TaNbRu3Co3 [P4mm] by r2SCAN => V/N 13 Å3/atom
IrTe2 [#12] by PET-MAD-S 1.6 (machine-learned potential) => V/N 24 Å3/atom; vs observed: IrTe2 (C2): volume 23.77 Å³/atom (100 K, diffraction)
Pt2CoRh [#12] by PBEsol => V/N 14 Å3/atom
ZnHgBeTe3 [#8] by PET-OMAD-S (machine-learned potential) => V/N 28 Å3/atom
Te2GeO6 [#14] by PBEsol => V/N 15 Å3/atom; vs observed: volume 14.81 Å³/atom (293 K, diffraction)
TiSe [P63/mmc] by SevenNet-l3i5 (machine-learned potential) => V/N 17 Å3/atom; vs observed: volume 17.06 Å³/atom (diffraction)
beta-MoB by r2SCAN => V/N 10 Å3/atom; vs observed: MoB (I41/amd): volume 10.23 Å³/atom (diffraction)
ordered ZnS0.4Se0.4Te0.2 [#44] by MACE-MPA-0 (machine-learned potential) => V/N 23 Å3/atom
VAlO4 [#119] by PBE => V/N 11 Å3/atom
ZrSe2 [#29] by PBEsol => V/N 22 Å3/atom
K2Rb2SeS4 [#35] by MACE-MPA-0 (machine-learned potential) => V/N 34 Å3/atom
diamond cubic Si by r2SCAN => V/N 20 Å3/atom; vs observed: volume 20.02 Å³/atom (diffraction)
hexagonal Na3Sb by r2SCAN => V/N 29 Å3/atom; vs observed: volume 29.48 Å³/atom (diffraction)
Al4NiCoFe2 [#123] by r2SCAN => V/N 11 Å3/atom
WSTe [#160] by PBE+D3(BJ) => V/N 21 Å3/atom
GeBiSbTe4 [#160] by rev-vdW-DF2 => V/N 32 Å3/atom
marcasite-type RuTe2 [Pnnm] by PET-OMAD-S (machine-learned potential) => V/N 23 Å3/atom; vs observed: volume 22.66 Å³/atom (diffraction)
Li2Na2B2O5 [#1] by PBE => V/N 11 Å3/atom; vs observed: Li2Na2B2O5 (Cmcm): volume 10.07 Å³/atom (296 K, diffraction)
SnMgO2 [#11] by PBEsol => V/N 16 Å3/atom
W2TaC3 [#187] by PET-OMat-S (machine-learned potential) => V/N 11 Å3/atom
TiHf2SiO8 [#119] by PBE => V/N 12 Å3/atom
karrooite (Ti2MgO5) [#63] by PBEsol => V/N 11 Å3/atom; vs observed: volume 11.37 Å³/atom (diffraction)
Ca15Sr2Ba [#12] by PBE => V/N 44 Å3/atom
Ru5Nb2Ti3 [#10] by MACE-MPA-0 (machine-learned potential) => V/N 15 Å3/atom
rhombohedral Bi2Se3 [#166] by SevenNet-l3i5+D3(BJ) (machine-learned potential) => V/N 28 Å3/atom; vs observed: volume 28.38 Å³/atom (diffraction)
LaNbO4 [I41/a] by PBE => V/N 14 Å3/atom; vs observed: LaNbO4 (C2/c): volume 13.95 Å³/atom (diffraction)
BaCr2As2 [I4/mmm] by PBEsol (remark: not the ground state) => V/N 21 Å3/atom
ThPd [Pnma] by r2SCAN => V/N 24 Å3/atom; vs observed: volume 24.25 Å³/atom (diffraction)
GaP [#12] by PET-OMAD-S (machine-learned potential) => V/N 20 Å3/atom; vs observed: GaP (F-43m): volume 20.24 Å³/atom (diffraction)
ordered In0.5Ga0.25Al0.25Sb0.375As0.625 [#38] by MACE-MPA-0 (machine-learned potential) => V/N 29 Å3/atom
Al2Ga4InYN8 [#8] by PBE => V/N 13 Å3/atom
W3Ge2Si4 [C2/m] by PBEsol => V/N 14 Å3/atom